DFT results

tetragonal CsNaOsO4 (I-4, tetragonal), -1.5% (100) biaxial strain; r²SCAN; cell volume per atom 22.9 Å³/atom
tetragonal Zr2Co (I4/mcm, tetragonal); LDA (remark: doubtful: it includes the strain energy of another functional's geometry); formation energy -0.30 eV atom⁻¹ [measured: formation enthalpy -79.3 kJ/mol (by direct synthesis calorimetry)]
Heusler Co2MnSb, at 6 GPa; SCAN+rVV10; mean density of states in a window of roughly ±0.2 eV centred on E_F 0.188 states/eV per atom; average v_F 8.453 10⁵ m/s; degree of spin polarisation around E_F 99.98 %; largest atomic spin magnetic moment 3.584 μ_B
orthorhombic B4PAsSb2 (Pmm2, orthorhombic); rSCAN; formation energy 0.12 eV atom⁻¹
Na3WO3F3 (R3); AM05; lowest q = 0 optical phonon frequency ν_opt (minus sign if imaginary) 114.7 1/cm
monoclinic RbKP2F8 (C2, monoclinic), fixed RbKAs2F8 cell; HISS+SOC; calculated minimum direct energy gap 7.164 eV
rhombohedral TlSrSCl (R3m, rhombohedral); PBEsol; static ε_r 10.5
trigonal BaSrZn2SiAl (P3m1, trigonal); HSE06; formation energy -0.29 eV atom⁻¹
orthorhombic La2Cu2Sn (Immm, orthorhombic); PBEsol; formation energy -0.43 eV atom⁻¹
tetragonal AlTlSb2 (I-42d, tetragonal); HSE06 (remark: without LO-TO splitting); maximum zone-center phonon frequency (no LO-TO splitting) 311 1/cm
AgInTe2O8 (C2/m), -1.5% biaxial strain in the (001) plane; r²SCAN; lowest q = 0 optical phonon frequency ν_opt (minus sign if imaginary) 51.40 1/cm
rhombohedral BaMg2As2O8 (R-3, rhombohedral), at 4.5 GPa; r²SCAN; lowest q = 0 optical phonon frequency ν_opt (minus sign if imaginary) 103.8 1/cm; ⟨ε_∞⟩ 3.092; polarization-averaged long-wavelength refractive index 1.758; birefringence (n_e − n_o) -0.019
orthorhombic LuIn2S4 (Imma, orthorhombic); r²SCAN; mean density of states in a window of roughly ±0.4 eV centred on E_F 0.332 states/eV per atom; max. Γ phonon freq. (computed cell) 299.1 1/cm
cubic Cs2KAlH6 (Fm-3m, cubic); TASK; electron effective mass m* 0.47 m0
trigonal In2GaTe3 (P-3m1, trigonal); PET-MAD-S 1.6 (machine-learned potential); modulus of rigidity (Hill average) 19.05 GPa; aggregate Young's modulus Y (VRH) 49.16 GPa; elastic modulus C11 62.90 GPa; elastic modulus C12 23.82 GPa; elastic modulus C13 29.21 GPa; elastic modulus C33 61.28 GPa
orthorhombic Na2PdPtP2S8 (Fmmm, orthorhombic); r²SCAN; mean Pt–neighbor distance (4 nearest neighbors) 2.331 Å
BaSrGa4O8 (F-43m); r²SCAN; formation energy -2.15 eV atom⁻¹
CdO (Fm-3m); AM05; mean density of states in a window of roughly ±0.2 eV centred on E_F 0.237 states/eV per atom; average v_F 2.399 10⁵ m/s
tetragonal GaTiO (P4/nmm, tetragonal); PBEsol; formation energy -1.24 eV atom⁻¹
MgGe2I6 (C2/m); SCAN+rVV10; electron effective mass m* 0.48 m0
cubic Cs2CdSnBr6 (Fm-3m, cubic), fixed Cs2CdSnCl6 cell; WC; calculated energy gap 0.73 eV
orthorhombic TiRh2 (Cmmm, orthorhombic); r²SCAN; mean density of states in a window of roughly ±0.2 eV centred on E_F 0.649 states/eV per atom
tetragonal Mg2Zn3Te5 (I-4m2, tetragonal), +1.5% strain along [110], no Poisson relaxation; PBEsol; E_strain 1.207 meV/atom; uniaxial stress σ (positive in tension) 0.855 GPa
orthorhombic LaZnInGa2 (Imm2, orthorhombic); r2SCAN+SOC; formation energy -0.54 eV atom⁻¹
trigonal Zr3STe5 (P3m1, trigonal); BEEF-vdW; mean density of states in a window of roughly ±0.2 eV centred on E_F 0.268 states/eV per atom
orthorhombic Sr2AgAuAsPO8 (Amm2, orthorhombic); MACE-MPA-0 (machine-learned potential); cell volume per atom 15.3 Å³/atom
orthorhombic In2Al2N3As (Cmm2, orthorhombic), at 1.5 GPa; r²SCAN; longest N bond length in the first coordination shell 2.207 Å; (V − V_0)/V_0 -1.131 %
hexagonal diamond silicon (P63/mmc, hexagonal); LDA; lowest q = 0 optical phonon frequency ν_opt (minus sign if imaginary) 95.51 1/cm
orthorhombic Ca4MgTe3S2 (Imm2, orthorhombic); HISS; cell volume per atom 27.6 Å³/atom
VS2 (Pa-3), on the lattice of MnS2; HSE06; net magnetization 1.00 μB per atom
trigonal InAl4BSb6 (P3m1, trigonal); SevenNet-0 (machine-learned potential) (remark: without LO-TO splitting); maximum zone-center phonon frequency (no LO-TO splitting) 467 1/cm
Fe2Sn3Si (I4mm); r²SCAN; formation energy 0.22 eV atom⁻¹